Calculated properties

When ZrP [P63/mmc] (on the lattice of NpP) is calculated with GGA-PBEsol, the density of states within about 0.2 eV of the Fermi energy is 0.565 states/eV per atom and the average v_F is 4.272 10⁵ m/s. When Ba5Bi4 [Cmce] is calculated with GGA-PBEsol, the formation energy is -1.0 eV atom⁻¹. We ran r²SCAN on BiMnO3 [Pm-3m] (remark: doubtful) and found that its near-E_F spin polarization is 37.87 %. When Al2Pt3Cu3Ni2 [Pm] (on the lattice of Ni2Cu3Ag3Al2) is calculated with r²SCAN, the magnetic moment per atom is 0.2 Bohr magnetons per atom. When InBPSb [P3m1] is calculated with PBE0-1/3, the calculated smallest direct gap is 2.461 eV. When CuAuSn [I4/mmm] is calculated with MS1, the calculated band-gap energy is 0.0 eV. We ran r2SCAN+D3(BJ) on C12H6Se6 [C2/c] (at 8 GPa) and found that its longest Se bond length in the first coordination shell is 1.900 Å and its volume strain ε_V is -24.75 %. We ran HSE on cesium tetrabromomanganate [I4/mmm] (remark: not the ground state) and found that its C44 is 4.12 GPa, its maximum local spin moment is 4.686 μB, its VRH Poisson's ratio is 0.302, its longitudinal acoustic velocity (polycrystalline average) is 2.479 km/s, its transverse elastic wave velocity in the polycrystal is 1.319 km/s and its elastic Debye temperature θ_D is 130.5 K. We ran GGA-PBEsol on scheelite-type barium tungsten oxide [I41/a] (-3.6% uniaxial strain along [001]) and found that its atomic volume is 16 Å³/atom. We ran TM on V2Ti2CN3 [Cmmm] and found that its density of states within about 0.2 eV of the Fermi energy is 0.515 states/eV per atom. As measured, unstrained InSb (F-43m) has a shear modulus of 22.1 GPa (isotropic average of measured elastic constants). As measured, unstrained InSb (zincblende, F-43m) has a Young's modulus of 61.9 GPa (isotropic polycrystal average). We ran GGA-PBEsol on indium monoantimonide [R3m] (on the lattice of BiSb) and found that its density of states within about 0.2 eV of the Fermi energy is 0.725 states/eV per atom, its average v_F is 8.965 10⁵ m/s, its isotropic shear modulus μ (Hill approximation) is 11.17 GPa, its polycrystalline Young's modulus (Hill) is 28.83 GPa, its C11 is 39.10 GPa and its C12 is 12.65 GPa. We ran r2SCAN+rVV10 on Sn3Si3C4Ge2 [P3m1] (at 4 GPa) and found that its density of states within about 0.4 eV of the Fermi energy is 0.125 states/eV per atom.